We ran r2SCAN on ordered Sn₀.₃₇₅Ge₀.₆₂₅ (Cm, No. 8) (+3% isotropic strain within the (001) plane) and found that its D(E) averaged from about 0.2 eV below to about 0.2 eV above E_F is 0.052 states/eV per atom, its energy relative to the unstrained structure is 16.60 meV per atom and its average in-plane normal stress (+ tensile, − compressive) is 3.090 GPa. When Mn3Si (Fm-3m) is calculated with PBEsol (remark: doubtful), the D(E) averaged from about 0.2 eV below to about 0.2 eV above E_F is 0.989 states/eV per atom, the average electron speed at the Fermi level is 1.825 10⁵ m/s, the near-E_F spin polarization is 72.38 % and the largest on-site spin moment is 2.208 μB. In the lab, it shows an ordered moment of 1.72 μB (DO3, for Mn, B site). We ran HISS on ordered In₀.₂Ga₀.₈Bi (I-4m2, No. 119) and found that its D(E) averaged from about 0.2 eV below to about 0.2 eV above E_F is 0.020 states/eV per atom. We ran PBEsol on SnPd₂Hf (Fm-3m, No. 225) (with the lattice vectors of LiPd₂Sn) and found that its D(E) averaged from about 0.2 eV below to about 0.2 eV above E_F is 0.370 states/eV per atom and its average electron speed at the Fermi level is 5.322 10⁵ m/s. We ran r2SCAN+D3(BJ)+SOC on ZnCuY₄ (P4/mmm, No. 123) (with the lattice vectors of Y₄AgZn) and found that its D(E) averaged from about 0.2 eV below to about 0.2 eV above E_F is 1.149 states/eV per atom. When InWTi₂ (P4/mmm, No. 123) (uniaxially strained by +2% along [110]) is calculated with r2SCAN, the D(E) averaged from about 0.2 eV below to about 0.2 eV above E_F is 0.587 states/eV per atom, the average electron speed at the Fermi level is 3.575 10⁵ m/s, the energy relative to the unstrained structure is 4.414 meV per atom and the uniaxial stress (+ tensile, − compressive) is 4.054 GPa. We ran PBEsol on ZnIr₃ (P4/mmm, No. 123) and found that its D(E) averaged from about 0.2 eV below to about 0.2 eV above E_F is 0.665 states/eV per atom, its average electron speed at the Fermi level is 5.249 10⁵ m/s, its isotropic shear modulus μ (Hill approximation) is 142.3 GPa, its E_VRH is 365.7 GPa, its c11 is 569.1 GPa and its c12 is 125.6 GPa. We ran r2SCAN on AgCuLaGe₂ (I-4m2, No. 119) and found that its D(E) averaged from about 0.2 eV below to about 0.2 eV above E_F is 0.258 states/eV per atom, its isotropically averaged Drude plasma energy is 4.462 eV, its ω_p (basal plane) is 4.532 eV, its c-axis Drude plasma frequency is 4.318 eV, its direction-averaged resistivity scaling figure of merit (ρ_0λ) is 18.70 10⁻¹⁶ Ω m² and its in-plane ρ_0 × λ (⊥ c) is 19.37 10⁻¹⁶ Ω m². We ran HSE06 on Al₂NiRu₂Ti (Cmmm, No. 65) and found that its D(E) averaged from about 0.2 eV below to about 0.2 eV above E_F is 0.160 states/eV per atom. When Pt₂Ta (Cmcm, No. 63) is calculated with r2SCAN+SOC, the D(E) averaged from about 0.2 eV below to about 0.2 eV above E_F is 0.357 states/eV per atom. We ran vdW-DF-cx on Pd₂LaMgLi (I-4m2, No. 119) (uniaxially strained by -0.8% along [100]) and found that its D(E) averaged from about 0.2 eV below to about 0.2 eV above E_F is 0.485 states/eV per atom, its energy relative to the unstrained structure is 0.268 meV per atom and its uniaxial stress (+ tensile, − compressive) is -0.486 GPa. When ditantalum boride (R3m, No. 160) is calculated with HSE06, the D(E) averaged from about 0.2 eV below to about 0.2 eV above E_F is 0.441 states/eV per atom. When manganese aluminium boride MAB phase (+2% isotropic strain within the (001) plane) is calculated with HSEsol (remark: doubtful: the run may have ended in a false, metastable or unconverged electronic or spin state), the D(E) averaged from about 0.2 eV below to about 0.2 eV above E_F is 0.113 states/eV per atom, the near-E_F spin polarization is 93.58 % and the largest on-site spin moment is 0.623 μB. Experimentally, unstrained Mn2AlB2 (Cmmm) has an ordered moment of 0.71 μB (for Mn, 1.6 K, neutron powder diffraction). We ran HSE06 on Y2SbSe (R-3m) (on the lattice of Sc2SbSe) and found that its D(E) averaged from about 0.2 eV below to about 0.2 eV above E_F is 0.290 states/eV per atom and its average electron speed at the Fermi level is 8.007 10⁵ m/s. When AlTi₂ (P6₃/mmc, No. 194) is calculated with SCAN+rVV10, the D(E) averaged from about 0.2 eV below to about 0.2 eV above E_F is 1.032 states/eV per atom. We ran r2SCAN-L on AuNb₂C (R-3m, No. 166) (+1.5% isotropic strain within the (10-10) plane) and found that its D(E) averaged from about 0.2 eV below to about 0.2 eV above E_F is 0.527 states/eV per atom, its average electron speed at the Fermi level is 4.472 10⁵ m/s, its energy relative to the unstrained structure is 6.496 meV per atom and its average in-plane normal stress (+ tensile, − compressive) is 4.852 GPa. When GaY₃N (Pm-3m, No. 221) (uniaxially strained by -0.8% along [001]) is calculated with LDA, the D(E) averaged from about 0.2 eV below to about 0.2 eV above E_F is 0.338 states/eV per atom, the energy relative to the unstrained structure is 0.905 meV per atom and the uniaxial stress (+ tensile, − compressive) is -1.733 GPa. We ran PBEsol on ZnV₃ (Pm-3n, No. 223) (with the lattice vectors of V₃Au) and found that its D(E) averaged from about 0.2 eV below to about 0.2 eV above E_F is 1.653 states/eV per atom, its near-E_F spin polarization is -1.12 % and its largest on-site spin moment is 0.368 μB. When IrTi (Pmma, No. 51) is calculated with r2SCAN, the D(E) averaged from about 0.2 eV below to about 0.2 eV above E_F is 0.680 states/eV per atom and the average electron speed at the Fermi level is 4.240 10⁵ m/s. We ran rVV10 on Co₃NCl₂I (Pm, No. 6) (remark: doubtful: two programs disagree under rVV10) and found that its D(E) averaged from about 0.2 eV below to about 0.2 eV above E_F is 0.490 states/eV per atom and its near-E_F spin polarization is 6.71 %. We ran PBEsol on rhombohedral lanthanum iron oxide (uniaxially strained by -2% along [0001]) and found that its D(E) averaged from about 0.2 eV below to about 0.2 eV above E_F is 0.543 states/eV per atom, its near-E_F spin polarization is -61.41 % and its largest on-site spin moment is 2.455 μB. When unstrained LaFeO3 (orthorhombic perovskite, Pnma) is measured, the ordered moment is 3.9 μB (for Fe). When Ti₂Si (I4/mcm, No. 140) is calculated with r2SCAN+SOC, the D(E) averaged from about 0.2 eV below to about 0.2 eV above E_F is 0.443 states/eV per atom. When Ti₂Zr₂GeSi (P4mm, No. 99) (+1% isotropic strain within the (001) plane) is calculated with HSE06, the D(E) averaged from about 0.2 eV below to about 0.2 eV above E_F is 0.653 states/eV per atom, the energy relative to the unstrained structure is 2.654 meV per atom and the average in-plane normal stress (+ tensile, − compressive) is 2.118 GPa. We ran r2SCAN+rVV10 on niobium digermanide (Fddd, No. 70) and found that its D(E) averaged from about 0.2 eV below to about 0.2 eV above E_F is 0.346 states/eV per atom. When AuAgTi (I4mm, No. 107) (with the lattice vectors of TiPtAu) is calculated with PBEsol, the D(E) averaged from about 0.2 eV below to about 0.2 eV above E_F is 0.602 states/eV per atom, the average electron speed at the Fermi level is 2.186 10⁵ m/s, the near-E_F spin polarization is 23.76 % and the largest on-site spin moment is 0.303 μB. When ZrPSe (Immm) is calculated with PBEsol, the D(E) averaged from about 0.2 eV below to about 0.2 eV above E_F is 0.139 states/eV per atom, the isotropic shear modulus μ (Hill approximation) is 76.92 GPa, the E_VRH is 189.5 GPa, the Poisson's ratio (Hill) is 0.232, the v_L (polycrystal) is 6.075 km s⁻¹ and the transverse elastic wave velocity in the polycrystal is 3.589 km s⁻¹. We ran r2SCAN on Pd₄CdSc (F-43m, No. 216) and found that its D(E) averaged from about 0.2 eV below to about 0.2 eV above E_F is 0.390 states/eV per atom. We ran LDA on EuGe2-type barium silicide and found that its D(E) averaged from about 0.2 eV below to about 0.2 eV above E_F is 0.374 states/eV per atom and its average electron speed at the Fermi level is 5.799 10⁵ m/s. When InAg₂Ca (Fm-3m, No. 225) (P = 3 GPa) is calculated with r2SCAN, the D(E) averaged from about 0.2 eV below to about 0.2 eV above E_F is 0.406 states/eV per atom and the average electron speed at the Fermi level is 8.365 10⁵ m/s. We ran HISS on AlBaSr₂ (P4mm, No. 99) (with the lattice vectors of Sr₂CaAl) and found that its D(E) averaged from about 0.2 eV below to about 0.2 eV above E_F is 0.559 states/eV per atom and its average electron speed at the Fermi level is 3.468 10⁵ m/s. We ran LDA on PbVO₂ (R-3m, No. 166) (uniaxially strained by +1% along [1-100]) and found that its D(E) averaged from about 0.2 eV below to about 0.2 eV above E_F is 0.965 states/eV per atom, its average electron speed at the Fermi level is 2.172 10⁵ m/s, its near-E_F spin polarization is 89.74 % and its largest on-site spin moment is 1.652 μB. When ZnCuIr₂ (P4mm, No. 99) (uniaxially strained by -0.75% along [100]) is calculated with r2SCAN, the D(E) averaged from about 0.2 eV below to about 0.2 eV above E_F is 0.659 states/eV per atom, the average electron speed at the Fermi level is 3.823 10⁵ m/s, the energy relative to the unstrained structure is 0.575 meV per atom and the uniaxial stress (+ tensile, − compressive) is -2.133 GPa.